Calculated properties

Lu$_{4}$O$_{12}$Ti$_{3}$ (space group No. 1) by r²SCAN => volume 12 Å³/atom
AlNSi$_{2}$Zr$_{3}$ (space group No. 227) by r²SCAN => volume 16 Å³/atom
Ba4Pb3Ti4Nb4O24 (space group P-43m) by r²SCAN => volume 13 Å³/atom
Li2PtIn (space group P63/mmc) by r²SCAN => volume 18 Å³/atom
La$_{2}$PbSe$_{4}$ (space group No. 122) by HSEsol => volume 26 Å³/atom
BaCu$_{2}$KSb$_{2}$ (space group No. 14) by r2SCAN+rVV10 => volume 29 Å³/atom
Hf$_{2}$MgN$_{4}$Ti (space group No. 166) by r²SCAN => volume 11 Å³/atom
Ba4GeSb4 (space group P-43n) by r2SCAN+rVV10 => volume 39 Å³/atom
CsRbWO2F4 (space group Ama2) by r²SCAN => volume 18 Å³/atom
NO$_{2}$ScSi (space group No. 185) by r²SCAN => volume 10 Å³/atom
KTe$_{2}$ (space group No. 15) by r2SCAN+rVV10 => volume 38 Å³/atom
Mg$_{3}$MnO$_{4}$ (space group No. 166) by r2SCAN+U => volume 10 Å³/atom
InIrNa$_{2}$S$_{4}$ (space group No. 166) by r2SCANh => volume 19 Å³/atom
Fe$_{3}$MnP$_{12}$Th (space group No. 148) by r²SCAN => volume 14 Å³/atom
BaCaS$_{4}$SeSnSr$_{2}$ (space group No. 31) by r2SCAN+rVV10 => volume 28 Å³/atom
Ag$_{2}$HgSe$_{2}$SiTe$_{2}$ (space group No. 5) by r2SCAN+rVV10 => volume 28 Å³/atom
CNTi$_{2}$ (space group No. 166) by r²SCAN => volume 10 Å³/atom
TlAlO2 (space group R32) by r2SCAN+rVV10 => volume 15 Å³/atom; vs observed: TlAlO2 (R-3m): volume = 14.90 Å³/atom (diffraction)
Fe2Ga3N5 (space group C2) by r²SCAN => volume 11 Å³/atom
Be$_{4}$Cu (space group No. 82) by r²SCAN => volume 9 Å³/atom
PRhS (space group No. 198) by r2SCAN+rVV10 => volume 15 Å³/atom
Rb$_{7}$Se$_{8}$Th$_{2}$ (space group No. 2) by r²SCAN => volume 39 Å³/atom
BaPt$_{3}$Si (space group No. 99) by PBEsol => volume 19 Å³/atom
FeBe2Si3 (space group I4cm) by r²SCAN => volume 12 Å³/atom